Calculated properties

At the rSCAN level, ordered PbS₀.₂₅Se₀.₅Te₀.₂₅ [I4̄2m, tetragonal] shows a calculated min. direct gap of 0.762 eV.
According to HSE06, CdSiSbAs [I212121] has a calculated min. direct gap of 0.811 eV.
At the rVV10 level, C₃H₉ClSi [P2₁/m, monoclinic] (+3% biaxial strain in the (100) plane, other dimensions held) shows a calculated min. direct gap of 5.511 eV.
At the GW (G0W0@r²SCAN) level, Cd₂MgTe₆Zn₃ [Cm, monoclinic] (-1.5% biaxial strain in the (010) plane) shows a calculated min. direct gap of 2.081 eV.
At the PBEsol level, AsBa₄I₅ [Immm, orthorhombic] shows a calculated min. direct gap of 1.402 eV.
At the LDA level, C₆H₄ClNO₂ [P1, triclinic] (at 4 GPa) shows a calculated min. direct gap of 2.803 eV.
According to DD-r²SCANH, AgHS [Pmc2₁, orthorhombic] has a calculated min. direct gap of 2.647 eV.
At the GW (G0W0@HSE06) level, MgWN2 [P63/mmc] shows a calculated min. direct gap of 2.557 eV.
According to r2SCAN, Ag2SnS2Te [Cmc21] has a calculated min. direct gap of 0.514 eV.
According to HSE06+D3, beta-GaSe [P6₃/mmc, hexagonal] (-0.5% uniaxial strain along [0001]) has a calculated min. direct gap of 1.906 eV, a median photon energy of the optical transitions of 5.849 eV, an elastic strain energy of 0.098 meV/atom and a longitudinal stress in uniaxial tension (+) or compression (−) of -0.134 GPa. In experiments on unstrained GaSe (P63/mmc), the smallest direct gap is 1.97 eV (powder, diffuse reflectance).
At the HSE06 level, Au₂KP [I4̄2d, tetragonal] (+0.75% biaxial strain in the (001) plane) (remark: doubtful) shows a calculated min. direct gap of 1.549 eV, a reciprocal of the direction-averaged inverse hole effective mass of 0.387 m0, an elastic strain energy of 0.144 meV/atom and an average in-plane stress (tensile positive) of 0.134 GPa.
According to HSE06, BaCu₂S₄Sn [I222, orthorhombic] (at 2 GPa) has a calculated min. direct gap of 1.979 eV. Experiment gives BaCu2S4Sn (trigonal, P31) at ambient pressure a band gap of 1.96 eV.
At the HSE06 level, Be₃CdHg₃S₇ [R3m, rhombohedral] (-0.5% uniaxial strain along [0001]) shows a calculated min. direct gap of 1.263 eV.
According to B1WC, CaO₆Y₂Zr [R3, rhombohedral] has a calculated min. direct gap of 6.206 eV.
At the SCAN level, H-type La₂O₇Si₂ [P1̄, triclinic] (-0.8% uniaxial strain along [010]) shows a calculated min. direct gap of 5.534 eV.
At the HSE06 level, CsPbBr3 [Cmcm] shows a calculated min. direct gap of 3.748 eV.
At the r²SCAN0 level, BaSe₃Zr [I4/mcm, tetragonal] shows a calculated min. direct gap of 2.313 eV.
At the HSE06+D3 level, SnTe₂ [P2₁/c, monoclinic] shows a calculated min. direct gap of 1.444 eV.
According to r²SCAN0, NaCuC2 [P4/mmm] has a calculated min. direct gap of 3.102 eV and a median photon energy of the optical transitions of 6.831 eV.
At the WC level, AgAuK₂P₂Rb₂ [Pm, monoclinic] (+1.5% biaxial strain in the (010) plane) shows a calculated min. direct gap of 1.066 eV.
According to HSE06+D3, ClGeH₂I [Pna2₁, orthorhombic] has a calculated min. direct gap of 4.707 eV.
At the LDA level, ordered Ba₀.₇₅Sr₀.₂₅PdTe [C2, monoclinic] (+0.75% biaxial strain in the (010) plane) shows a calculated min. direct gap of 0.236 eV.
According to HSE06, Pb3CdS2Se2 [R3m] (-0.75% biaxial strain in the (11-20) plane) has a calculated min. direct gap of 1.002 eV, an elastic strain energy of 0.817 meV/atom and an average in-plane stress (tensile positive) of -0.627 GPa.
At the r²SCAN+D3(BJ) level, P₂Se₃ [P3̄m1, trigonal] (on the lattice of As2Se3) shows a calculated min. direct gap of 0.579 eV.